DFT results

1. MgTiZnGa [Pmmm]: r²SCAN volume 16.0 Å³/atom
2. InSnGaF6 [P3, No. 143]: rVV10 volume 16.2 Å³/atom
3. BaCaSi4 [I-4m2]: LDA volume 21.8 Å³/atom
4. HfV3P2 [I4mm, No. 107], -0.75% biaxial strain in the (110) plane: r²SCAN volume 13.8 Å³/atom
5. InScCu2O2Te2 [P4mm, No. 99], at 10 GPa: HSE volume 15.8 Å³/atom
6. BiAsSe [C2/m, No. 12], at 1 GPa: LDA volume 26.0 Å³/atom
7. Ti2ZrVGe2 [P-4m2]: PET-MAD-S 1.6 (machine-learned potential) volume 16.8 Å³/atom
8. ZrW2O8 (zirconium tungstate) [P-3m1, No. 164]: r²SCAN+D3(BJ) volume 16.0 Å³/atom; vs experimental value: ZrW2O8 (P213): volume 17.44 Å³/atom (diffraction)
9. zinc-blende ZnO, +1.6% biaxial strain in the (110) plane: GGA-PBEsol volume 12.0 Å³/atom; vs experimental value: unstrained ZnO (P63mc): volume 11.80 Å³/atom (diffraction)
10. PbGe2 [C2/m, No. 12]: GGA-PBEsol volume 28.1 Å³/atom
11. Au3AlGa2O6 [C2/m, No. 12]: MACE-MPA-0 (machine-learned potential) volume 12.2 Å³/atom
12. Mg2Ni4As3P [Amm2, No. 38]: PET-OMat-S (machine-learned potential) volume 15.3 Å³/atom
13. HfSnPt2Se8 [P2/m, No. 10], -2.4% uniaxial strain along [100]: MACE-MPA-0+D3(BJ) (machine-learned potential) volume 22.9 Å³/atom
14. BaHBrCl [Pm], +0.5% biaxial strain in the (001) plane: WC volume 25.6 Å³/atom
15. PbSnSSe [R-3m, No. 166], -2% biaxial strain in the (0001) plane: r²SCAN volume 26.4 Å³/atom
16. Mg4AuAl [I422, No. 97]: r²SCAN volume 20.2 Å³/atom
17. IrB2 (iridium diboride) [Pmmn, No. 59]: rMS-RPBEl volume 9.5 Å³/atom
18. Sn3S5Te [P3m1]: r²SCAN+rVV10 volume 24.5 Å³/atom
19. MgZn2O3 [Imm2, No. 44]: optB86b-vdW volume 12.0 Å³/atom
20. Ca3Se2Te [P-3m1, No. 164], at 2 GPa: HSE volume 27.1 Å³/atom
21. La4NiPt3Si4 [C2], at 1 GPa: r²SCAN+rVV10+SOC volume 21.3 Å³/atom
22. Be4IrGa [F-43m, No. 216]: AM05 volume 9.4 Å³/atom
23. TiPdZn2 [Pmmn, No. 59]: GGA-PBEsol volume 14.2 Å³/atom
24. Al3Ni2 [Immm, No. 71], -1% biaxial strain in the (100) plane: r²SCAN volume 12.9 Å³/atom
25. TiNbRh4Al2 [Pmm2]: SevenNet-l3i5 (machine-learned potential) volume 15.0 Å³/atom
26. SrCa3Pb6Ga2 [R3m, No. 160]: MS-PBEl volume 30.3 Å³/atom
27. ZrNbRu2 [P4/mmm, No. 123]: LDA volume 15.9 Å³/atom
28. ScZrSiGeAs2 [Pmm2]: r²SCAN-L volume 18.7 Å³/atom
29. PdIn [Pm-3m, No. 221], +2.25% uniaxial strain along [111]: GGA-PBEsol volume 17.3 Å³/atom
30. PSI [P3m1]: r²SCAN+D3(BJ) volume 24.5 Å³/atom
31. HgCd2S2Se [R3m, No. 160]: optB88-vdW volume 27.4 Å³/atom
32. ZnGaAlS2O2 [C2], +1% biaxial strain in the (001) plane: GGA-PBEsol volume 16.5 Å³/atom